DFT results

r2SCAN predicts that La2CoIn8 [P4/mmm] has a D_calc of 7.654 g/cm3, a mean nearest-neighbor separation of 3.049 Å, a length of lattice vector a of 4.678 Å, a unit-cell parameter c of 12.44 Å and an average Co-site bond length (8 nearest neighbors) of 2.738 Å.

PBE predicts that AlZn2Mg6N [P4/mmm, #123] has a D_calc of 2.436 g/cm3, a mean nearest-neighbor separation of 2.455 Å, a length of lattice vector a of 4.845 Å, a unit-cell parameter c of 9.226 Å and an average Al-site bond length (6 nearest neighbors) of 2.482 Å.

PBE predicts that Zn2BeS2Te [Imm2, #44] has a D_calc of 4.372 g/cm3, a mean nearest-neighbor separation of 2.328 Å, a length of lattice vector a of 3.875 Å, a unit-cell parameter b of 3.919 Å, a unit-cell parameter c of 16.58 Å and an average Be-site bond length (4 nearest neighbors) of 2.323 Å.

PBEsol predicts that Ga3Fe [P42/mnm, #136] has a D_calc of 7.067 g/cm3, a mean nearest-neighbor separation of 2.356 Å, a length of lattice vector a of 6.200 Å, a unit-cell parameter c of 6.479 Å and an average Fe-site bond length (8 nearest neighbors) of 2.414 Å. In the lab, Ga3Fe (P42/mnm) shows a = 6.265, c = 6.559 Å (295 K, X-ray powder diffraction).

PBEsol predicts that NbLaO4 [P21, #4] has a D_calc of 6.327 g/cm3, a mean nearest-neighbor separation of 2.000 Å, a length of lattice vector a of 5.226 Å, a unit-cell parameter b of 5.383 Å, a unit-cell parameter c of 5.518 Å and a conventional unit-cell parameter β of 90.59 degrees. When NbLaO4 (monoclinic, C2/c) is measured, the density is 5.906 g/cm³ (powder, X-ray density, XRD unit cell).

r2SCAN predicts that MgSr [Pm-3m, #221] has a D_calc of 2.516 g/cm3, a mean nearest-neighbor separation of 3.634 Å, a length of lattice vector a of 4.196 Å and an average Mg-site bond length (8 nearest neighbors) of 3.634 Å.

PBE predicts that SnSiS4 [F-43m] has a D_calc of 1.516 g/cm3, a mean nearest-neighbor separation of 2.186 Å, a length of lattice vector a of 10.64 Å and a d_avg (S site to first-shell neighbours) of 2.128 Å.

PBEsol predicts that A15 AuTa3 (+0.75% biaxial strain in the (001) plane) has a D_calc of 17.52 g/cm3, a mean nearest-neighbor separation of 2.668 Å, a smallest first-neighbour distance of gold of 2.890 Å, a d_max from Au to its first coordination shell of 2.914 Å and a relative change in the (001) interplanar spacing of -0.400 %.